Simulation summary

* rhombohedral As2SSe2 (R-3m, No. 166): HSE06+D3 cell length a 3.689 Å, c lattice constant 27.84 Å, D_calc 5.162 g/cm³, ⟨dNN⟩ 2.601 Å
* delafossite InCuO2: r2SCAN meta-GGA cell length a 3.307 Å, c lattice constant 17.32 Å, D_calc 6.388 g/cm³, ⟨dNN⟩ 1.917 Å, mean interatomic distance between indium and its 6 nearest neighbouring atoms 2.183 Å [experiment: a = 3.292, c = 17.388 Å (delafossite)]
* cubic antiperovskite Sr3PbO: r2SCAN meta-GGA cell length a 5.167 Å, D_calc 5.850 g/cm³, ⟨dNN⟩ 2.798 Å, minimum first-shell distance around Pb 3.654 Å, distance from Pb to its farthest first-shell neighbor 3.654 Å [experiment: a = 5.151 Å (cubic antiperovskite)]
* orthorhombic Mn2FeNi (Pmm2, No. 25), at 4 GPa: r2SCAN meta-GGA cell length a 2.441 Å, length of lattice vector b 3.876 Å, c lattice constant 4.264 Å, D_calc 9.236 g/cm³, ⟨dNN⟩ 2.390 Å, minimum first-shell distance around Ni 2.394 Å